## Cs2NiTeO6 (P-3m1)
hybrid DFT (HSE06) results
lattice constant a: 6.514 Å
lattice constant c: 5.062 Å
density: 4.893 g/cm³
mean distance to the nearest neighbour: 2.162 Å
shortest distance from Ni to its first shell of neighbours: 1.894 Å
longest distance from Ni to its first shell of neighbours: 1.894 Å

## MnSi6 (Cmcm)
PBEsol+DMFT results
largest lasting moment of a d shell in the paramagnet: 0.177 μB
largest instantaneous moment of a d shell: 1.823 μB
mass enhancement of the quasiparticles: 1.118

## HfPd2In (P4/mmm)
DFT-PBEsol results
elastic Debye temperature: 231.2 K
expt.: HfPd2In (Heusler, Fm-3m): Debye temperature 243 K (ceramic, calorimetric, specific heat)

## Y4Ag3Zn (P4/mmm), (001) biaxial strain, ε = +2%
PET-MAD-S 1.6 (machine-learned potential) results
volume: 24 Å³/atom

## Sc4RuPd2Zn (R-3m)
hybrid DFT (HSE06) results
density of states within about 0.2 eV of the Fermi level: 0.443 states/eV per atom

## Cu2CdGeS3Se (Cm)
SCAN+rVV10 results
computed band gap: 0.5 eV

## Fe5Pt4Ni4 (I4/m), under 8 GPa pressure
DFT-PBEsol results
volume: 12 Å³/atom

## PbHfO3 (Amm2)
PBEsol+U results
hole mass (harmonic mean over directions): 0.565 m_e